Simulation summary

| Formula | Symmetry | Case | Functional | Remark | Result | experiment |
|---|---|---|---|---|---|---|
| chalcopyrite CdGeP2 | - | - | DFT (r2SCAN) | - | VRH shear modulus G 39.22 GPa; Young's modulus (Voigt–Reuss–Hill average) 100.1 GPa; c11 113.4 GPa; c12 53.94 GPa; c13 58.57 GPa | - |
| intermetallic ZnTiGa2 | P4/mmm | - | MS-B86bl | - | ΔH_f -0.43 eV/atom | - |
| intermetallic AlSc2Zr | P4/mmm | lattice parameters set to MgSc2Zr values | hybrid DFT (HSE06) | - | computed band gap 0.00 eV | - |
| Hf4AsSnN2 | P-6m2 | - | DFT (PBEsol) | - | ΔH_f -1.27 eV/atom | - |
| ZnGa2SiO6 | P-3m1 | lattice parameters set to ZnGa2GeO6 values | HSE06+D3(BJ) | - | computed E_g^dir 2.001 eV | - |
| Ge2SeTe | R3m | - | LAK | doubtful: it includes the strain energy of another functional's geometry | ΔH_f 0.02 eV/atom | - |
| scandium ruthenium phosphide (ScRu2P2) | I4/mmm | - | MACE-MPA-0 (machine-learned potential) | - | ΔH_f -0.94 eV/atom | - |
| ilmenite-type ZnSiO3 | R-3 | - | PET-MAD-S 1.6 (machine-learned potential) | - | volume 8.9 A^3/atom | ZnSiO3 (C2/c): volume = 11.05 Å³/atom (diffraction) |
| NaGaSTe | Cc | - | DFT (PBEsol) | - | v_t (polycrystal) 1.649 km s⁻¹; Debye temperature (elastic) 183.1 K | - |
| HfTa2VC3 | R3m | - | DFT (r2SCAN) | - | DOS near E_F (about ±0.2 eV) 0.625 states/eV per atom | - |
| AgCuZnPbSe4 | I-4 | - | LAK | doubtful: it includes the strain energy of another functional's geometry | ΔH_f -0.41 eV/atom | - |
| intermetallic NiBiIn4 | P4/mmm | - | r2SCAN+rVV10 | - | DOS near E_F (about ±0.2 eV) 0.394 states/eV per atom | - |
| barium zirconium lead oxide (Ba4Zr3PbO12) | Im-3m | under uniaxial strain of -0.8% in the [111] direction | hybrid DFT (HSE06) | - | lattice constant a 8.406 angstrom; ρ 6.835 g/cm3; ⟨d_NN⟩ 2.259 angstrom; minimum first-shell distance around Ba 2.960 angstrom; longest Ba–X distance (X = first-shell neighbor) 2.983 angstrom; average transverse strain 0.215 % | - |
| Zn4SeTe3 | I-42m | - | DFT (PBEsol) | - | K_0 53 GPa | - |
| La2Ge2Se | R-3m | under 4 GPa pressure | DFT (PBEsol) | - | DOS near E_F (about ±0.2 eV) 0.345 states/eV per atom | - |
| chalcopyrite CuGaSe2 | - | - | DFT (r2SCAN) | - | volume 21.8 A^3/atom | volume = 21.76 Å³/atom (293 K, diffraction) |